Calculated properties

cubic SnSrO$_{3}$ (Pm$\bar{3}$m), ε$_{biax}$ = +3% in the (111) plane, all other strains zero
functional: rigid-ion Morse (force field)
energy relative to the unstrained cell: 25.75 meV/atom
mean in-plane stress, positive in tension: 9.525 GPa

Sn$_{2}$Ca$_{4}$S$_{3}$O$_{5}$ (Pm), biaxially strained by +0.5% in the (001) plane
functional: r2SCAN meta-GGA
remark: doubtful
hole mass (harmonic mean over directions): 0.872 m_e

Ga$_{2}$ZnPd$_{4}$Sc (P4/mmm), ordered P4/mmm structure with 67% unlike-atom pairs
functional: GGA-PBEsol
volume: 14.8 Å³/atom

cubic BiAgCs$_{2}$Br$_{6}$, biaxially strained by -1.2% in the (001) plane
functional: GGA-PBEsol
mean electronic relative permittivity: 5.548
long-wavelength refractive index (mean over directions): 2.355
birefringence (extraordinary less ordinary index): -0.045

MnK$_{3}$O$_{4}$ (I$\bar{4}$2m)
functional: TM
remark: doubtful: it includes the strain energy of another functional's geometry
energy of formation: -1.71 eV/atom

C$_{13}$H$_{10}$P$_{4}$O$_{5}$ (C2)
functional: rVV10
lowest optical phonon at the zone centre (negative if imaginary): -36.51 cm⁻¹

CuMoHf$_{6}$ (Pmmm)
functional: r²SCAN+SOC
volume: 19.8 Å³/atom

MnNF (Pmn2$_{1}$), P = 4 GPa
functional: HSE06 hybrid DFT
net moment: 0.00 μB/atom

TiBaTe$_{3}$ (P3m1)
functional: GGA-PBEsol
bulk modulus: 42 GPa

PtPd$_{3}$CoMn$_{5}$ (P4mm)
functional: HSE06 hybrid DFT
remark: doubtful: it includes the strain energy of another functional's geometry
energy of formation: -0.55 eV/atom

Zr$_{3}$Sr$_{4}$O$_{10}$ (I4/mmm), uniaxially strained by +1% along [100]
functional: HSE06 hybrid DFT
calculated band gap: 4.77 eV

C$_{14}$H$_{4}$Te$_{12}$ (P$\bar{1}$), P = 3 GPa
functional: r²SCAN+rVV10
density of states within about 0.4 eV of the Fermi level: 0.097 states/eV per atom

Cu$_{3}$RuCa$_{2}$O$_{6}$ (C2/m)
functional: MACE-MPA-0 (machine-learned potential)
volume: 14.2 Å³/atom

Hg4Be3Se2Te5 (R3m)
functional: HSE06 hybrid DFT
remark: doubtful: it includes the strain energy of another functional's geometry
energy of formation: -0.30 eV/atom

Zn$_{2}$Ag$_{2}$Sr$_{3}$P$_{4}$ (P$\bar{3}$m1), biaxially strained by +2.4% in the (10$\bar{1}$0) plane
functional: r2SCAN meta-GGA
density of states within about 0.4 eV of the Fermi level: 0.059 states/eV per atom
energy relative to the unstrained cell: 9.357 meV/atom
mean in-plane stress, positive in tension: 2.818 GPa

ordered BaS$_{0.25}$Se$_{0.75}$ (Cmmm)
functional: PET-OMAD-S (machine-learned potential)
volume: 34.4 Å³/atom

CuGeSiP$_{3}$ (Cm), ordered Cm structure with 57% unlike-atom pairs
functional: PET-MAD-S 1.6 (machine-learned potential)
volume: 18.5 Å³/atom

Al$_{3}$Rh$_{5}$ (Cmmm), biaxially strained by +0.5% in the (001) plane
functional: GGA-PBEsol
volume: 13.5 Å³/atom

AlMn$_{3}$B$_{4}$ (Pmmm), biaxially strained by +2% in the (001) plane
functional: GGA-PBEsol
net moment: 0.28 μB/atom

Al$_{3}$GaInP$_{5}$ (R3m), biaxially strained by +2.4% in the (0001) plane
functional: SCAN
mean electron mass: 0.17 m_e

Zn$_{2}$Ni$_{9}$Fe (P4/mmm)
functional: rSCAN
calculated band gap: 0.00 eV

RhPt5Ag4 (P4/mmm)
functional: GGA-PBEsol
energy of formation: 0.04 eV/atom

PbBPO5 (P3121), at 3 GPa
functional: GGA-PBEsol
volume: 11.5 Å³/atom
experimental value: PbBPO5 (P3121) at ambient pressure: volume 11.55 Å³/atom (diffraction)

Na$_{2}$H$_{4}$GaO$_{4}$Cl (P4/nmm)
functional: WC
calculated band gap: 4.17 eV

W$_{4}$Ta$_{3}$ (I4/mmm)
functional: r2SCAN meta-GGA
density of states within about 0.2 eV of the Fermi level: 0.605 states/eV per atom

ordered Sn$_{0.5}$Ge$_{0.5}$Se (Imma)
functional: GGA-PBEsol
energy relative to the R-3m order: 14.50 meV/atom

C8H6Cl2N2 (Pca21)
functional: DFT-LDA
mean electron mass: 2.18 m_e

SiN (Pnnm)
functional: MACE-MPA-0 (machine-learned potential)
volume: 12.4 Å³/atom

AgCuNi$_{12}$Zn$_{2}$ (Cmmm), ε$_{biax}$ = -2.25% in the (001) plane, all other strains zero
functional: PET-OMat-S (machine-learned potential)
energy relative to the unstrained cell: 15.35 meV/atom
mean in-plane stress, positive in tension: -10.04 GPa

Zr2CoGe2 (C2/m), at 15 GPa
functional: PET-OMat-S (machine-learned potential)
volume: 15.6 Å³/atom

Mg2LaAs2 (P-3m1), +3% biaxial strain in the (0001) plane
functional: r2SCAN meta-GGA
density of states within about 0.2 eV of the Fermi level: 0.407 states/eV per atom
mean in-plane stress, positive in tension: 3.216 GPa

In$_{3}$Mn$_{2}$ (P4/m)
functional: r2SCAN meta-GGA
remark: not the ground state
density of states within about 0.2 eV of the Fermi level: 0.512 states/eV per atom
spin polarisation near the Fermi level: -29.79 %
largest spin moment on one atom: 4.213 μB